Simulation summary

Calculations on monoclinic BiSb3S3Te3 [Cm] with PET-MAD-S 1.6+D3(BJ) (machine-learned potential) yield a bulk elastic modulus of 24 GPa.
With SevenNet-l3i5 (machine-learned potential), we obtain for tetragonal TiCo5In2N2 [I4/mmm] a bulk elastic modulus of 217 GPa.
Calculations on Cd3Br5Cl [Cm] with PBE+D3(BJ) yield a bulk elastic modulus of 19 GPa.
Calculations on cubic ordered In0.75Ga0.25N [P-43m] with DFT (PBE) yield a bulk elastic modulus of 132 GPa.
With SevenNet-0+D3(BJ) (machine-learned potential), we obtain for trigonal ordered In0.25Ga0.75Se0.75S0.25 [P3m1] a bulk elastic modulus of 30 GPa.
Calculations on monoclinic Ca4SeS3O12 [Pm] with MACE-MPA-0 (machine-learned potential) yield a bulk elastic modulus of 62 GPa.
Calculations on monoclinic ordered Hf1.5Zr1.5N2O3 [Cm] with MACE-MPA-0 (machine-learned potential) yield a bulk elastic modulus of 174 GPa.
With MACE-MPA-0 (machine-learned potential), we obtain for monoclinic InAlS2O [C2] a bulk elastic modulus of 69 GPa.
Calculations on tetragonal Mg2SnZnO4 [P4/mmm] with MACE-MPA-0 (machine-learned potential) yield a bulk elastic modulus of 138 GPa.
In the lab, InTe (I4/mcm) shows a bulk modulus of 28.7 GPa (high-pressure diffraction). Calculations on InTe [I4/mcm] with DFT (PBEsol) yield a bulk elastic modulus of 28 GPa.
With MACE-MPA-0 (machine-learned potential), we obtain for cubic Ba3CdO4 [Pm-3m] a bulk elastic modulus of 68 GPa.
Calculations on monoclinic ordered Ta0.25Nb0.75AsP [Cm] with PET-MAD-S 1.6 (machine-learned potential) yield a bulk elastic modulus of 124 GPa.
With SevenNet-0 (machine-learned potential), we obtain for trigonal ordered Mg0.5Zn0.5O [P3m1] a bulk elastic modulus of 124 GPa.
Calculations on monoclinic Na3Li3Cl4Br2 [C2/m] with DFT (PBEsol) yield a bulk elastic modulus of 27 GPa.
Calculations on CoPd2Ni3 [Amm2] with MACE-MPA-0 (machine-learned potential) yield a bulk elastic modulus of 189 GPa.
Measurements on KCl (Pm-3m) find a bulk modulus of 28.7 GPa (B2, powder, isothermal, high-pressure phase, extrapolated to zero pressure, derivative assumed 4, static compression). With PET-MAD-S 1.6 (machine-learned potential), we obtain for cubic KCl [Pm-3m] a bulk elastic modulus of 22 GPa.